Computed values

Experimentally, PtAs2 (Pa-3) has a volume of 17.70 Å³/atom (diffraction). rev-vdW-DF2 gives PtAs2 (Pa-3) a mean atomic volume of 18.3 Å³ per atom.
HSE06 gives K2PtS (Cmcm) a mean atomic volume of 25.5 Å³ per atom.
r²SCAN predicts that K2HfO3 (Pnma) has a mean atomic volume of 17.6 Å³ per atom.
r²SCAN+rVV10 predicts that Rb4Sr2ZrNbO7N (Pc) has a mean atomic volume of 17.1 Å³ per atom.
r²SCAN gives Sc2Hf7N10 (C2/m) a mean atomic volume of 12.0 Å³ per atom.
r²SCAN predicts that IrPd4Cu9Ga2 (Cmmm) has a mean atomic volume of 12.9 Å³ per atom.
r²SCAN predicts that Pd9Zn8Si2 (P4/mmm) has a mean atomic volume of 14.2 Å³ per atom.
r²SCAN gives Ba4Nd2Cu5TaO14 (P4/mbm) a mean atomic volume of 14.2 Å³ per atom.
r²SCAN+U+rVV10 gives CoCr3Cl12 (C2/m) a mean atomic volume of 21.8 Å³ per atom.
r²SCAN gives NiPtSi2 (Pmn21) a mean atomic volume of 13.6 Å³ per atom.
When MnSb2O6 (P321) is measured, the volume is 11.73 Å³/atom (diffraction). r²SCAN gives trirutile manganese antimonate a mean atomic volume of 11.7 Å³ per atom.
r²SCAN+rVV10 predicts that CsGe3P3 (C2/m) has a mean atomic volume of 25.7 Å³ per atom.
r²SCAN predicts that NaSc5Ir4Au2 (P4/mmm) has a mean atomic volume of 17.7 Å³ per atom.
r²SCAN gives Ti3W4C7 (P63/mmc) a mean atomic volume of 10.2 Å³ per atom.
Experiment gives NiSO4 (Cmcm) a volume of 10.68 Å³/atom (diffraction). r²SCAN+U gives NiSO4 (Cmcm) a mean atomic volume of 10.7 Å³ per atom.
Experiment gives Nb9O21(PO4) (I-4) a volume of 13.31 Å³/atom (diffraction). r²SCAN gives Nb9O21(PO4) (C2) a mean atomic volume of 13.4 Å³ per atom.